At the PBEsol level, monoclinic Ca2Zn3Al [#8] shows a longitudinal speed of sound in a polycrystal of 4.832 km/s, a transverse speed of sound in a polycrystal of 2.806 km/s and an elastic Debye temperature of 338.3 K.

According to PBEsol, K3Na6As2P [Immm] has a longitudinal speed of sound in a polycrystal of 4.099 km/s, a transverse speed of sound in a polycrystal of 2.378 km/s and an elastic Debye temperature of 272.1 K.

At the PBEsol level, orthorhombic HfTiGe [#46] shows a longitudinal speed of sound in a polycrystal of 5.318 km/s, a transverse speed of sound in a polycrystal of 3.195 km/s and an elastic Debye temperature of 406.3 K.

At the PBEsol level, Ba2SrIn3Sn3H3 [R3] shows a longitudinal speed of sound in a polycrystal of 3.562 km/s, a transverse speed of sound in a polycrystal of 2.160 km/s and an elastic Debye temperature of 243.3 K.

According to PBEsol, orthorhombic Cu2ZnI2Cl2 [#35] has a longitudinal speed of sound in a polycrystal of 3.134 km/s, a transverse speed of sound in a polycrystal of 1.643 km/s and an elastic Debye temperature of 186.2 K.

According to PBEsol, monoclinic Cu2Ge4SbAs5 [#8] has a longitudinal speed of sound in a polycrystal of 4.449 km/s, a transverse speed of sound in a polycrystal of 2.375 km/s and an elastic Debye temperature of 278.6 K.

According to SevenNet-l3i5 (machine-learned potential), cubic NaSrIrH6 [#216] has a longitudinal speed of sound in a polycrystal of 3.589 km/s, a transverse speed of sound in a polycrystal of 1.776 km/s and an elastic Debye temperature of 260.6 K.

At the PBEsol level, orthorhombic In2GaBP3Sb [#38] shows a longitudinal speed of sound in a polycrystal of 5.114 km/s, a transverse speed of sound in a polycrystal of 2.877 km/s and an elastic Debye temperature of 340.2 K.

According to PBEsol, monoclinic Mg3Cu6Al2Ga [#12] has a longitudinal speed of sound in a polycrystal of 5.246 km/s, a transverse speed of sound in a polycrystal of 2.778 km/s and an elastic Debye temperature of 385.7 K.

According to PET-OMat-S (machine-learned potential), cubic Nb3Pd [#223] has a longitudinal speed of sound in a polycrystal of 5.205 km/s, a transverse speed of sound in a polycrystal of 2.483 km/s and an elastic Debye temperature of 319.7 K.

At the PBEsol level, Ca6Pb2NF [Fm-3m] shows a longitudinal speed of sound in a polycrystal of 4.478 km/s, a transverse speed of sound in a polycrystal of 2.812 km/s and an elastic Debye temperature of 323.1 K.

At the PBEsol level, orthorhombic Al4BSb5 [#44] shows a longitudinal speed of sound in a polycrystal of 4.782 km/s, a transverse speed of sound in a polycrystal of 2.711 km/s and an elastic Debye temperature of 300.5 K.

At the r²SCAN level, Si [Ia-3] (at 2 GPa) shows a longitudinal speed of sound in a polycrystal of 8.914 km/s, a transverse speed of sound in a polycrystal of 5.503 km/s and an elastic Debye temperature of 690.1 K. Measurements on Si (Fd-3m) at ambient pressure find a longitudinal speed of sound of 8.929 km/s (298 K, quasi-isotropic) and a transverse speed of sound of 5.84 km/s (approximate, anisotropic). Measurements on Si (Ia-3) at ambient pressure find a Debye temperature of 517 K (polycrystal, calorimetric, low-temperature heat capacity).

According to MACE-MPA-0 (machine-learned potential), monoclinic Al5InSbAs5 [#8] has a longitudinal speed of sound in a polycrystal of 4.386 km/s, a transverse speed of sound in a polycrystal of 2.168 km/s and an elastic Debye temperature of 245.2 K.

At the PBEsol level, rhombohedral NaLi2Ac3Sb3H3 [#146] shows a longitudinal speed of sound in a polycrystal of 3.905 km/s, a transverse speed of sound in a polycrystal of 2.356 km/s and an elastic Debye temperature of 280.7 K.

According to r²SCAN, HfS2 [Fd-3m] has a longitudinal speed of sound in a polycrystal of 4.019 km/s, a transverse speed of sound in a polycrystal of 2.404 km/s and an elastic Debye temperature of 278.6 K.